As measured, FeNi3 (Pm-3m) has an ordered moment of 2.97 μB (Cu3Au type, for Fe, ordered, neutron diffraction) and an ordered moment of 0.62 μB (Cu3Au type, for Ni, ordered, neutron diffraction). LAK predicts that awaruite (FeNi₃) has a Fe spin moment of 3.37 Bohr magnetons and a Ni spin moment of 0.97 Bohr magnetons. optB88-vdW predicts that filled skutterudite CaFe₄Sb₁₂ has a Fe spin moment of 0.60 Bohr magnetons. Experiment gives Fe2Mo3O8 (P63mc) an ordered moment of 4.6 μB (for Fe, 4.2 K, neutron powder diffraction). revTPSS gives kamiokite (Fe₂Mo₃O₈) a Fe spin moment of 3.39 Bohr magnetons and a Mo spin moment of 0.05 Bohr magnetons. When Bi2Fe4O9 (Pbam) is measured, the ordered moment is 3.52 μB (single crystal, for Fe, 15 K, single-crystal neutron diffraction). vdW-DF3-opt2 predicts that Bi₂Fe₄O₉ in Pbam has a Fe spin moment of 3.38 Bohr magnetons and an O spin moment of 0.18 Bohr magnetons. PBE0 gives PrFe4P12 in Im-3 (remark: 4f moments left out) a Fe spin moment of 0.10 Bohr magnetons. Experiment gives Fe3Ga (Fm-3m) an ordered moment of 1.5 μB (for Fe, 298 K, site A). PBE0 predicts that D03 Fe₃Ga has a Fe spin moment of 3.26 Bohr magnetons. PBE0 gives Bi3FeMo2O12 in C2/c a Fe spin moment of 3.88 Bohr magnetons. Experimentally, FeTe (P4/nmm) has an ordered moment of 2 μB (for Fe, approximate, slightly off-stoichiometric). PBE+U gives PbO-type FeTe a Fe spin moment of 3.39 Bohr magnetons.